BAs, Ge_B defect in a sheet, 1 in 16 / PBE / a-axis length: 3.404 Å / thickness excluding van der Waals radii: 1.431 Å / mean dopant–neighbour distance over the 3 closest atoms: 2.454 Å / relative variation of the area per atom: 0.798 %
niobium oxide (Nb2O5) (Pbam, No. 55), N_O defect (site 2 of 3), 1 in 20 / PBE / a-axis length: 5.904 Å / lattice constant b: 12.18 Å / c-axis length: 3.645 Å / average distance from the dopant site to its nearest neighbor: 1.883 Å / lattice volume change on a per-atom basis: 4.846 %
cadmium mercury telluride (Cd3HgTe4) (R3m, No. 160), P_Te defect (site 1 of 4), 1 in 16 / PBE / a-axis length: 4.651 Å / c-axis length: 45.79 Å / mean dopant–neighbour distance over the 4 closest atoms: 2.543 Å / lattice volume change on a per-atom basis: -2.281 %
sulvanite-type Cu3TaSe4 (P-43m, No. 215) / r2SCAN / a-axis length: 5.669 Å; vs experiment: a = 5.664 Å (powder)
barium strontium niobium oxide (Ba3SrNb2O9) (P-3m1, No. 164), W_Nb defect, 1 in 4 / PBE / a-axis length: 5.990 Å / c-axis length: 7.683 Å / mean dopant–neighbour distance over the 3 closest atoms: 1.904 Å / lattice volume change on a per-atom basis: -1.154 %
hP12-WB2 (P63/mmc, No. 194), N_B defect (site 3 of 3), 12.5% N / r2SCAN / a-axis length: 2.906 Å / c-axis length: 15.41 Å / mean dopant–neighbour distance over the 3 closest atoms: 1.711 Å / lattice volume change on a per-atom basis: 2.633 %
chromium manganese telluride (CrMn2Te3) (P-1, No. 2), In_Cr defect, 1 in 4 / PBEsol / a-axis length: 4.041 Å / lattice constant b: 6.201 Å / c-axis length: 10.73 Å / mean dopant–neighbour distance over the 8 closest atoms: 2.981 Å / lattice volume change on a per-atom basis: 5.053 %
Mo4S5Te3 (P3m1, No. 156) / r2SCAN+D3(BJ) / a-axis length: 3.297 Å / c-axis length: 26.08 Å
Rb2Pt3S4 (Fmmm), Cs substituting for Rb, 1 in 8 / PBEsol / a-axis length: 6.388 Å / lattice constant b: 10.85 Å / c-axis length: 12.94 Å / mean dopant–neighbour distance over the 18 closest atoms: 3.795 Å / lattice volume change on a per-atom basis: 1.002 %
NbW2MoS8 (P3m1), Bi substituting for W (site 1 of 2), 1 in 6 / PBE+D3(BJ) / a-axis length: 3.254 Å / c-axis length: 23.92 Å / mean dopant–neighbour distance over the 6 closest atoms: 2.701 Å / lattice volume change on a per-atom basis: 3.684 %
magnesium cadmium telluride (MgCdTe2) (Cm, No. 8) / PBEsol / a-axis length: 7.929 Å / lattice constant b: 4.578 Å / c-axis length: 7.905 Å / D_calc: 4.814 g/cm^3 / average distance from each atom to its closest neighbor: 2.794 Å / average distance d_avg from Cd to the 4 nearest atoms: 2.812 Å
titanium arsenide (TiAs2) (Pnnm, No. 58) / PBEsol / a-axis length: 8.847 Å / lattice constant b: 13.12 Å / c-axis length: 3.460 Å / D_calc: 6.538 g/cm^3 / average distance from each atom to its closest neighbor: 2.600 Å / shortest interatomic distance d_min: 2.537 Å
Ti2SSe3, atomically thin sheet / LDA / a-axis length: 6.809 Å / average distance from each atom to its closest neighbor: 2.456 Å / thickness excluding van der Waals radii: 3.122 Å / average distance d_avg from Se to the 3 nearest atoms: 2.510 Å
indium gallium selenide (InGaSe2) (P3m1, No. 156), Al_Ga defect (site 2 of 2), 1 in 8 / PBE+D3(BJ) / a-axis length: 3.894 Å / c-axis length: 16.30 Å / mean dopant–neighbour distance over the 4 closest atoms: 2.516 Å / lattice volume change on a per-atom basis: 0.029 %
GeSi2N4 (Imma, No. 74) / r2SCAN / a-axis length: 5.577 Å / lattice constant b: 5.595 Å / c-axis length: 7.900 Å
B2 LuIr, Sc_Lu defect, 25% Sc / r2SCAN / a-axis length: 3.313 Å / mean dopant–neighbour distance over the 8 closest atoms: 2.869 Å / lattice volume change on a per-atom basis: -2.589 %
titanium molybdenum telluride (TiMoTe4) (P-6m2, No. 187), Sb_Te defect (next to 3 Mo), 1 in 16 / rev-vdW-DF2 / a-axis length: 3.649 Å / c-axis length: 13.61 Å / mean dopant–neighbour distance over the 3 closest atoms: 2.764 Å / lattice volume change on a per-atom basis: -0.535 %
scandium vanadium nitride (Sc2VN3) (P-3m1, No. 164) / LDA / a-axis length: 3.029 Å / c-axis length: 7.433 Å / D_calc: 5.141 g/cm^3 / average distance from each atom to its closest neighbor: 2.126 Å / shortest interatomic distance d_min: 2.074 Å
InGaP2 (Pmn21), Pb substituting for Ga, under -2.25% of biaxial strain in the (001) plane, 1 in 8 / PBE / a-axis length: 3.953 Å / lattice constant b: 7.944 Å / c-axis length: 5.968 Å / mean dopant–neighbour distance over the 4 closest atoms: 2.682 Å / lattice volume change on a per-atom basis: 2.058 %
SiGe (P63mc, No. 186) / r2SCAN / a-axis length: 3.915 Å / c-axis length: 12.86 Å
cobalt nickel silicide (Co3NiSi8) (Pm-3m, No. 221) / r2SCAN / a-axis length: 5.322 Å
hexagonal perovskite CsMgCl3 / r2SCAN / a-axis length: 7.294 Å / c-axis length: 6.164 Å; vs experiment: a = 7.269, c = 6.187 Å (hexagonal, CsNiCl3 type, single crystal, X-ray diffraction)
tantalum oxide (Ta2O5) (Pmmn, No. 59) / PBE / a-axis length: 3.871 Å / lattice constant b: 13.13 Å / c-axis length: 3.898 Å / D_calc: 7.411 g/cm^3 / average distance from each atom to its closest neighbor: 1.930 Å / shortest interatomic distance d_min: 1.897 Å; vs experiment: Ta2O5 (α, tetragonal): density 8.37 g/cm³
Pt-Cu compound PtCu3 (P2/m, No. 10) / LDA / a-axis length: 4.309 Å / lattice constant b: 2.692 Å / c-axis length: 8.537 Å / D_calc: 13.35 g/cm^3 / average distance from each atom to its closest neighbor: 2.479 Å / cell angle beta (conventional cell): 104.3 °